Calculated properties

- K2HfTeO6 in Fm-3m, uniaxial strain ε = -1.2% along [001]: r2SCAN+D3(BJ) strain energy Es 2.260 meV atom⁻¹, uniaxial tensile stress (negative in compression) -4.829 GPa
- ZrSi2-type hafnium disilicide: r2SCAN average volume per atom 16.2 Å3/atom; vs observed: volume 16.23 Å³/atom (diffraction)
- ordered Cd0.2Mg0.4Zn0.4S0.4Te0.6 in Cm: SOGGA (remark: doubtful) mh* (harmonic average over directions) 0.302 m_0
- zinc titanium oxide Zn6TiO8 in Fm-3m: SevenNet-l3i5 (machine-learned potential) ΔEf -1.61 eV atom⁻¹
- CsBaN3O6 in R3: HSE06 (remark: doubtful) mh* (harmonic average over directions) 3.106 m_0
- ordered In0.5Al0.5BN2 in Pm: GW (G₀W₀@r2SCAN) calculated energy gap 3.56 eV
- LaCo2SiAs in I4mm: PBEsol+DMFT calculated energy gap 0.00 eV
- GaAl2P2As in I-4m2: r2SCAN (remark: without LO-TO splitting) highest-frequency Γ mode without LO–TO splitting 450 cm-1
- Ru-Pb compound Ru5Pb3 in Cmmm: PET-OMat-S (machine-learned potential) G_VRH 36.81 GPa, E_VRH 102.2 GPa, isotropic Poisson ratio (VRH) 0.388, longitudinal acoustic velocity (polycrystalline average) 3.871 km/s, speed of sound (shear waves, polycrystal) 1.658 km/s, Debye temperature from elastic wave velocities 215.0 K
- Rh-Sn compound Rh5Sn in Cmmm: PET-OMAD-S (machine-learned potential) lowest zone-centre optic mode frequency (negative when imaginary) 121.6 cm-1
- strontium chromium tantalum oxide Sr2CrTaO6 in I4/m: HSE06 (remark: not the ground state) maximum atom-resolved spin moment 2.563 μB
- Fe3AlNi2 in P3m1: r2SCAN (remark: without LO-TO splitting) highest-frequency Γ mode without LO–TO splitting 362 cm-1
- chromium ditelluride in Pa-3: SevenNet-0 (machine-learned potential) frequency of the highest optical mode at Γ in the computed cell 185.0 cm-1
- Cs2Mg2SnTe4 in C2/m: PBEsol static dielectric constant ε0 21.1
- Ca3BrCl5 in Amm2: MS2 electron band mass 0.98 m_0
- RbO3Cl in P2_1/m, in the unit cell of KO3Cl: HSE06 calculated Eg (direct) 7.479 eV